Calculated properties

## CaNiRhAs2 (calcium nickel rhodium arsenide) (P4/nmm)
r2SCAN meta-GGA results
mean Bader charge on calcium atoms: 1.42 e
mean Bader charge on nickel atoms: -0.19 e
mean Bader charge on rhodium atoms: -0.36 e
mean Bader charge on arsenic atoms: -0.43 e

## BaIr2Al5 (Immm)
r2SCAN meta-GGA results
reflectivity at 450 nm: 37 %
reflectivity at 550 nm: 42 %
reflectivity at 633 nm: 53 %
reflectivity at 650 nm: 54 %

## intermetallic Sr3MgSn3 (C2/m)
r2SCAN meta-GGA results
zz component of the Mg electric-field-gradient tensor in its principal axis system: -0.45 ×10²¹ V/m²
asymmetry parameter of the electric field gradient at Mg: 0.76
absolute value of eQV_zz/h at the magnesium nucleus: 2.15 MHz
highest pure quadrupole resonance frequency of magnesium: 0.592 MHz

## intermetallic HfNbMoZn (P4mm)
r2SCAN meta-GGA results
wavelength of the dip in reflectivity: 450 nm
R_min at the reflectivity dip: 50 %

## Ba2CdReO6 (barium cadmium rhenium oxide) (Fm-3m)
HSE06 hybrid DFT results
max abs(m) in Re atomic spheres: 0.45 μ_B

## Cs2TiTeS2 (Cmcm)
r2SCAN+rVV10 results
Te 5p orbital occupancy per atom: 4.9
mean energy of the filled tellurium 5p states measured from the valence band edge: -0.98 eV
S 3p orbital occupancy per atom: 4.9
mean energy of the filled sulfur 3p states measured from the valence band edge: -2.20 eV

## Bi6WO12 (bismuth tungsten oxide) (R-3)
r2SCAN meta-GGA results
mean Bader charge on bismuth atoms: 1.96 e
mean Bader charge on tungsten atoms: 3.14 e
mean Bader charge on oxygen atoms: -1.24 e

## intermetallic ZrNiIn5 (P4/mmm)
r2SCAN meta-GGA results
mean Bader charge on zirconium atoms: 1.20 e
mean Bader charge on nickel atoms: -0.48 e
mean Bader charge on indium atoms: -0.14 e

## Zr3Ti2TaN6 (zirconium titanium tantalum nitride) (C2/m)
r2SCAN meta-GGA results
D(EF): 0.40 per eV per atom

## C11H13Cl2N3O8 (P21)
r2SCAN+rVV10 results
calculated smallest valence-to-conduction band separation at the same k-point: 2.91 eV

## Ti3AsTe3 (P63/m)
r2SCAN+rVV10 results
Bader volume averaged over Ti sites: 11.0 Å3
Bader volume averaged over As sites: 24.9 Å3
Bader volume averaged over Te sites: 36.4 Å3

## Ca2Mg2Cu (Cmc21)
r2SCAN meta-GGA results
V/N: 26.0 Å³/atom

## Li2Sr3Mg2Bi4 (P-3m1)
r2SCAN+rVV10 results
absolute value of eQV_zz/h at the magnesium nucleus: 0.255 MHz
highest pure quadrupole resonance frequency of magnesium: 0.077 MHz

## intermetallic La2IrZn7 (P-4m2)
r2SCAN meta-GGA results
distance between nearest zinc atoms: 2.51 Å
shortest Ir–Zn distance: 2.52 Å
shortest La–Zn distance: 3.26 Å

## Ni2PtTe6 (nickel platinum telluride) (C2/m)
r2SCAN+rVV10 results
CIE L*: 85
a* coordinate in CIELAB color space: -1
b* value: 5
C* value in CIELAB color space: 5

## Ba6Os2ON6 (R-3), Os-189 Mossbauer data
r2SCAN meta-GGA results
isomer shift δ at the Os site referred to the iridium-189 source: -2.71 mm/s

## AgCuInF6 (silver copper indium fluoride) (C2/c)
r2SCAN meta-GGA results
bulk modulus: 43 GPa

## C12H12AgCuN3O7 (P-1)
r2SCAN+rVV10 results
shortest Ag–N distance: 2.08 Å

## Y6Pt2Al (Immm)
r2SCAN meta-GGA results
4d-projected local density of states at the Fermi level per eV per yttrium atom: 0.83
5d-projected local density of states at the Fermi level per eV per platinum atom: 0.11
3p-projected local density of states at the Fermi level per eV per aluminum atom: 0.24

## allochalcoselite (PbCu6O2(SeO3)2Cl5)
r2SCAN+rVV10 results
V/N: 16.9 Å³/atom
measured: volume = 17.23 Å³/atom (diffraction)

## Pd12Ga3Sb (palladium gallium antimonide) (P4/mmm)
r2SCAN meta-GGA results
absorptive part ε2 of the interband dielectric function averaged from 800 to 2500 nm: 38

## Ag3BiSe3 (silver bismuth selenide) (R-3)
r2SCAN+rVV10 results
Bader volume averaged over Ag sites: 20.2 Å3
Bader volume averaged over Bi sites: 23.0 Å3
Bader volume averaged over Se sites: 28.1 Å3

## AgBiO2 (silver bismuth oxide) (P21/m)
r2SCAN+rVV10 results
hole effective mass mh* at 17° from [001]: 2.3 mₑ
hole effective mass at 17° from the normal to the bc plane: 4.4 mₑ
hole effective mass along the b axis: 5.2 mₑ

## intermetallic Sc3AuAl3Sn2 (P-62m)
r2SCAN meta-GGA results
wavelength of the dip in reflectivity: 420 nm
R_min at the reflectivity dip: 46 %